DFT results

With r2SCAN, we obtain for Rb4Nb4SbO6(B2O5)3(BO3) [P1, #1] a bulk modulus of 34 GPa.

Calculations on Rh3In5AlTe [Fmm2, #42] with PBEsol yield a formation energy of -0.41 eV/atom.

Calculations on CsTaO3 [Fd-3m] with HSE06 yield a calculated least direct gap of 4.59 eV.

Calculations on CsLaIr4Ge4 [P4/nmm, #129] with r2SCAN yield a net magnetic moment of 0.00 μB/atom.

With HSE06, we obtain for NaLiBi2O6 [P-1] a net magnetic moment of 0.00 μB/atom.

Calculations on PaHfC2 [R-3m, #166] with r2SCAN yield a calculated band gap of 0.00 eV.

Calculations on NaIrSn2 (010) [Cmcm, #63] (slab: large) with RPBE yield an adsorption energy of CH3 by RPBE of 0.99 eV.

Calculations on V15IrB16 [Pmm2, #25] with r2SCAN yield a shear modulus of 234 GPa and a Young's modulus of 554 GPa.

With PBEsol, we obtain for BaSr4Zn2HfN6 [P4/nmm, #129] a bulk modulus of 79 GPa.

With r2SCAN, we obtain for CrZr3N6 (110) [Cmc2_1, #36] (treated as non-magnetic) a surface energy of 1.19 J/m2.

With r2SCAN, we obtain for Sc15Zr21B4C36 [P4mm] a volume of 12.8 Å³/atom.

With r2SCAN, we obtain for Ir5Be3Si2 [I4/m, #87] a formation energy of -0.75 eV/atom.

Calculations on Mo2Co2BeSi [Cmcm, #63] with r2SCAN yield a bulk modulus of 250 GPa.

With r2SCAN, we obtain for a neutral Pt vacancy in Mg12Pt9Zn4 [F-43m] a change of the net moment by a vacancy of 0.00 μB.

Calculations on Sc2Hf3ZrC4N2 [Pmma] with r2SCAN yield a formation energy of -1.41 eV/atom.

Calculations on CsCdBr3 [Pm-3m, #221] with r2SCAN yield a volume of 34.0 Å³/atom. Experiment gives CsCdBr3 (P63mc) a volume of 34.87 Å³/atom (293 K, diffraction).